First-principles data

Compound & Symmetry & Method & Result & expt. \\
\hline
Cs$_{2}$I$_{6}$KY & Fm-3m & hybrid DFT (HSE06) & calculated direct band gap 4.30 eV & - \\
scandium oxyiodide & C2/m & hybrid DFT (HSE06) & calculated direct band gap 3.30 eV & - \\
sodium zinc antimonide & P6$_{3}$mc & hybrid DFT (HSE06) & calculated direct band gap 0.69 eV & - \\
BiCa$_{2}$Cl & R-3m & hybrid DFT (HSE06) & calculated direct band gap 0.97 eV & - \\
hieratite (KSF) & - & hybrid DFT (HSE06) & calculated direct band gap 10.14 eV & optical gap 9.6 eV (powder, 7.3 K, exciton peak in synchrotron VUV luminescence excitation spectrum) \\
wurtz-stannite Cu$_{2}$MgS$_{4}$Si & - & hybrid DFT (HSE06) & calculated direct band gap 3.07 eV & band gap 3.2 eV (orthorhombic) \\
Cs2LiLuI6 & Fm-3m & hybrid DFT (HSE06) & calculated direct band gap 4.26 eV & - \\
Cu2MgSnS4 & I-42m & hybrid DFT (HSE06) & calculated direct band gap 1.48 eV & band gap 1.6 eV \\
lithium silicofluoride & P321 & hybrid DFT (HSE06) & calculated direct band gap 11.15 eV & - \\
NaPZn & P6$_{3}$/mmc & hybrid DFT (HSE06) & calculated direct band gap 1.93 eV & - \\
alpha-titanium nitride bromide & Pmmn & hybrid DFT (HSE06) & calculated direct band gap 1.60 eV & - \\
Ca2YNbO6 & P21/c & hybrid DFT (HSE06) & calculated direct band gap 5.11 eV; calculated band gap including spin-orbit coupling 5.03 eV & - \\
wulfenite (PbMoO4) & I41/a & hybrid DFT (HSE06) & calculated direct band gap 3.88 eV & - \\
cubic perovskite caesium lead triiodide & - & hybrid DFT (HSE06) & calculated direct band gap 1.76 eV & - \\
Tl2HgSnSe4 & I-42m & hybrid DFT (HSE06) & calculated direct band gap 1.13 eV & band gap 1.26 eV \\
calcite-type scandium orthoborate & - & hybrid DFT (HSE06) & calculated direct band gap 6.30 eV & - \\